First-principles data

Task: estimate the MACE-MPA-0 (machine-learned potential) result for CsNa2TaSe3S (Cm).
Answer: volume per atom 33.6 Å^3/atom

Task: estimate the r²SCAN result for Ta4Pt2CoNiCu4Al4 (I-42m).
Answer: volume per atom 14.1 Å^3/atom

Q: What does r²SCAN give for Sc2AsSe (R-3m)?
A: The volume per atom is 20.5 Å^3/atom.

Task: estimate the r²SCAN result for MoCo3Si5 (P3m1).
Answer: volume per atom 13.1 Å^3/atom

Q: What does r²SCAN give for AgCuAu2Sn2 (Cmme)?
A: The volume per atom is 19.3 Å^3/atom.

Q: What does EAM (force field) give for CoPt5Cu4 (P4/mmm)?
A: The volume per atom is 12.8 Å^3/atom.

Task: estimate the PET-OMat-S (machine-learned potential) result for FeCo4Ni (P3m1).
Answer: volume per atom 10.8 Å^3/atom

Task: estimate the GGA-PBEsol result for Ba7SrGe4As8 (P1).
Answer: volume per atom 29.9 Å^3/atom

Q: What does GGA-PBEsol give for CV2 (Pbcn)?
A: The volume per atom is 10.6 Å^3/atom.
Experimentally, it has a volume of 10.99 Å³/atom (diffraction).

Task: estimate the LDA result for CrMoRu6 (P-6m2).
Answer: volume per atom 13.1 Å^3/atom

Task: estimate the GGA-PBEsol result for MgGa5 (C2/m).
Answer: volume per atom 17.8 Å^3/atom

Task: estimate the r²SCAN result for ZrTaPtGe2 (Cm).
Answer: volume per atom 17.2 Å^3/atom

Q: What does HSE give for RbLiZnO2 (C2/m)?
A: The volume per atom is 13.8 Å^3/atom.

Task: estimate the PET-OMat-S (machine-learned potential) result for Al2AsSb (R-3m).
Answer: volume per atom 21.2 Å^3/atom

Task: estimate the r²SCAN result for Pt2SnBi (Pmmn).
Answer: volume per atom 21.7 Å^3/atom

Task: estimate the r²SCAN result for InCuHfS3 (P21/m).
Answer: volume per atom 21.9 Å^3/atom